At the rev-vdW-DF2 level, tungsten hexaiodide (No. 162) shows a volume of 35.9 Å³ per atom.

At the r2SCAN+rVV10 level, Ca2VN3 (No. 15) shows a net magnetic moment of 0.00 μB per atom.

According to r2SCAN+rVV10, KBa2Cu3P3 (No. 187) has a least plasma energy over polarisations of 0.05 eV, a share of sunlight that a flat surface absorbs of 64 %, a plasmonic quality −ε1/ε2 at 633 nm of 0.00 and a reflectance at 633 nm of 30 %.

According to r²SCAN, RhAsS (No. 31) has a Debye mean of the sound speeds of 3.92 km/s, a highest sound speed in any direction of 7.02 km/s, a lowest sound speed in any direction of 2.81 km/s, an acoustic impedance of a polycrystal of 43.1 MRayl and a least lattice thermal conductivity at 300 K by Cahill's model of 0.98 W/(m K).

According to r²SCAN, KPtAs (No. 198) has a resistivity at 300 K of a square wire 8 nm wide in r2SCAN of 75.6 μΩ cm.

In the lab, NaAgO (I4/mmm) shows a volume of 17.43 Å³/atom (diffraction). According to r²SCAN, NaAgO (No. 139) has a volume of 17.0 Å³ per atom.

According to r²SCAN, BiSI (P3m1) has a mean electron effective mass of 1.28 electron masses.

At the HSE level, Pt(CN)2 (No. 8) shows a calculated least direct gap of 4.32 eV and a calculated band gap with spin-orbit coupling of 3.89 eV.